r2SCAN+rVV10 predicts that NaInSn2 (P212121, orthorhombic) has a volume of 29.5 Å³ per atom.
r2SCAN meta-GGA gives Ba2HoSbO6 (Fm-3m) a volume of 14.9 Å³ per atom.
r2SCAN meta-GGA gives YTa3O9 (P21, monoclinic) a volume of 12.4 Å³ per atom.
r2SCAN meta-GGA predicts that Ti8ON4 (R-3m, rhombohedral) has a volume of 11.5 Å³ per atom.
r2SCAN meta-GGA predicts that AgHf8Ti15O48 (Cm, monoclinic) has a volume of 11.5 Å³ per atom.
r2SCAN meta-GGA gives Pd5Al6 (Immm, orthorhombic) a volume of 14.9 Å³ per atom.
rev-vdW-DF2 gives Sb7(PF6)F34 (P-1, triclinic) a volume of 14.6 Å³ per atom.
r2SCAN meta-GGA gives WSiO5 (P4/n, tetragonal) a volume of 12.0 Å³ per atom.
r2SCAN meta-GGA gives V3Ru4Si (Im-3m, cubic) a volume of 13.1 Å³ per atom.
DFT (PBEsol) gives AlB2-type ThNi2 a volume of 17.6 Å³ per atom. Measurements on ThNi2 (P6/mmm) find a volume of 17.47 Å³/atom (diffraction).
r2SCAN meta-GGA predicts that Ba2O(SO4) (P21/c, monoclinic) has a volume of 17.7 Å³ per atom.
r2SCAN meta-GGA gives beta-zinc pyrovanadate (C2/m, monoclinic) a volume of 12.1 Å³ per atom. As measured, it has a volume of 12.71 Å³/atom (diffraction).
r2SCAN+U gives CaCoOS (P63mc, hexagonal) a volume of 17.1 Å³ per atom.
r2SCAN meta-GGA gives YMg4Ga2 (Cmmm) a volume of 21.6 Å³ per atom.
r2SCAN meta-GGA gives Bi3O4Cl (C2/c, monoclinic) a volume of 19.1 Å³ per atom. Experiment gives it a volume of 18.66 Å³/atom (293 K, diffraction).
HSE06 hybrid DFT gives Sb2O2S (Pnnm) a volume of 17.3 Å³ per atom.
r2SCAN meta-GGA predicts that LiCdBO3 (P-6) has a volume of 10.8 Å³ per atom. In experiments on it, the volume is 10.88 Å³/atom (diffraction).
r2SCAN meta-GGA predicts that Ba2Ti3Ta4O18 (P21/c, monoclinic) has a volume of 12.7 Å³ per atom.
r2SCAN+rVV10 predicts that Ge4As2Te7 (R-3m, rhombohedral) has a volume of 27.1 Å³ per atom.
r2SCAN meta-GGA gives Cu2ZnSnTe3Se (Cm, monoclinic) a volume of 27.2 Å³ per atom.
r2SCANh predicts that BiScS2 (P21/m, monoclinic) has a volume of 24.9 Å³ per atom.
r2SCAN meta-GGA gives Ni3Pt2 (P-1) a volume of 12.7 Å³ per atom.
r2SCAN meta-GGA predicts that TlAgCd2Se4 (I-42m, tetragonal) has a volume of 29.0 Å³ per atom.
r2SCAN meta-GGA gives Gd4O4(BO3)Cl (P21/c) a volume of 14.6 Å³ per atom.
r2SCAN meta-GGA gives Chevrel phase CdMo6Se8 a volume of 21.0 Å³ per atom.
r2SCAN meta-GGA predicts that ZnTiNb2O8 (P2, monoclinic) has a volume of 11.1 Å³ per atom.
r2SCAN+rVV10 gives AgGa15Se40 (P1, triclinic) a volume of 25.6 Å³ per atom.
HSE06 hybrid DFT gives ThSiO4 (I41/amd) a volume of 13.4 Å³ per atom. Experimentally, ThSiO4 (I41/amd) has a volume of 13.39 Å³/atom (diffraction).
HSE06+D3 gives Al(CH4ON2)(CH4PO3N2)(CH5PO3N2)2(OH)2 (P1, triclinic) a volume of 9.7 Å³ per atom.
r2SCAN meta-GGA gives MoGeSi (P4/nmm, tetragonal) a volume of 14.2 Å³ per atom.
r2SCAN meta-GGA gives Rh2Be2Zn (I4/mmm, tetragonal) a volume of 11.2 Å³ per atom.
r2SCAN+U gives LiFeSi3O8 (P-1, triclinic) a volume of 12.3 Å³ per atom.